## Ca8Ti15SnO40 (space group Cm)
r²SCANh results
theoretical Eg: 4.31 eV

## Na₄SiSe₄ (space group Pnma, orthorhombic)
DFT-HSE06 results
theoretical Eg: 3.24 eV

## Zn₃AuGaS₅ (space group P1, triclinic)
DFT-HSE06 results
theoretical Eg: 2.45 eV

## Cd2Si2SbAs3 (space group C2)
DFT-HSE06 results
theoretical Eg: 1.12 eV

## cubic sodium selenoantimonate (space group I-43m, cubic)
G0W0 with spin-orbit coupling results
theoretical Eg: 2.57 eV

## Pt₆Cu₅In (space group P2/m, monoclinic)
DFT-r2SCAN results
theoretical Eg: 0.00 eV

## Ac₂HgZn (space group Fm-3m, cubic)
DFT-r2SCAN results
theoretical Eg: 0.00 eV

## Zn4Se3S (space group I-42m)
DFT-HSE06 results
theoretical Eg: 2.68 eV

## NdCrO4 (space group I41/amd)
DFT-r2SCAN results
remark: 4f levels left out
theoretical Eg: 0.20 eV

## K₂MnS₂ (space group Ibam, orthorhombic)
DFT-HSE06 results
theoretical Eg: 3.64 eV

## Sr₅Ga₆O₁₄ (space group Cmc2₁, orthorhombic)
DFT-HSE06 results
theoretical Eg: 4.72 eV

## CdZn₃Se₄ (space group P-43m, cubic)
DFT-HSE06 results
theoretical Eg: 2.16 eV
experimental value: CdZn3Se4 (alloy, F-43m): band gap 2.46 eV (film, 15 K, photoluminescence)

## Cs₂NaAsBr₆ (space group Fm-3m, cubic)
G0W0 with spin-orbit coupling results
theoretical Eg: 4.12 eV

## LaMgPd2Al (space group P4/nmm)
DFT-r2SCAN results
theoretical Eg: 0.00 eV

## LiBeAs (space group P4/nmm, tetragonal)
DD-r²SCANH with spin-orbit coupling results
theoretical Eg: 1.84 eV

## CaPbAl₄O₈ (space group Imm2, orthorhombic)
DFT-HSE06 results
theoretical Eg: 5.31 eV